{"formula": "orthorhombic GeSiO4", "sg": "No. 65", "case": "-1.2% uniaxial strain along [100]", "xc": "PBE", "remark": "without LO-TO splitting", "highest optical phonon frequency at Γ [cm^-1]": 858}
{"formula": "wurtzite AlN", "sg": "P63mc", "xc": "HSEsol", "computed smallest direct gap [eV]": 5.333, "experiment": "band gap = 6.05 eV (2H, direct)"}
{"formula": "rock-salt AgCl", "sg": "Fm-3m", "xc": "MACE-MPA-0 (machine-learned potential)", "cell volume per atom [Å³ per atom]": 22, "experiment": "volume = 21.33 Å³/atom (diffraction)"}
{"formula": "tetragonal BaNa2NBr", "sg": "No. 123", "xc": "PBEsol", "minimum optical phonon frequency ω_min at the Γ point (imaginary modes negative) [cm^-1]": 38.01}
{"formula": "orthorhombic Ti2ZrPb3O9", "sg": "No. 25", "xc": "r2SCAN", "total (electronic + ionic) dielectric constant": 84}
{"formula": "rhombohedral SnZnMgGeO6", "sg": "No. 146", "case": "at 4 GPa", "xc": "PBEsol", "cell volume per atom [Å³ per atom]": 10}
{"formula": "ZnSe", "xc": "MACE-MPA-0 (machine-learned potential)", "cell volume per atom [Å³ per atom]": 24, "experiment": "volume = 22.76 Å³/atom (diffraction)"}
{"formula": "GaInS2", "case": "two-dimensional structure", "xc": "WC", "remark": "doubtful", "orientationally averaged effective hole mass (harmonic average) [m₀]": 3.659}
{"formula": "tetragonal Ni9Fe2Mn", "sg": "No. 123", "case": "-0.5% biaxial strain in the (001) plane", "xc": "MACE-MPA-0 (machine-learned potential)", "cell volume per atom [Å³ per atom]": 11}
{"formula": "rhombohedral Al7In", "sg": "No. 166", "xc": "r2SCAN", "cell volume per atom [Å³ per atom]": 17}
{"formula": "tetragonal Al8Cu4Y", "sg": "No. 139", "xc": "PBE", "length of lattice vector a [Å]": 8.806, "unit-cell edge length c [Å]": 5.139, "ρ [g/cm³]": 4.658, "mean NN distance [Å]": 2.637, "shortest bond length from Y to its first coordination sphere [Å]": 3.066, "longest Y–X distance (X = first-shell neighbor) [Å]": 3.368, "experiment": "a = 8.748, c = 5.146 Å (Mn12Th type)"}
{"formula": "Na4NiFe2O6", "sg": "C2/m", "xc": "r2SCAN", "magnetic moment [μB per atom]": 0.0}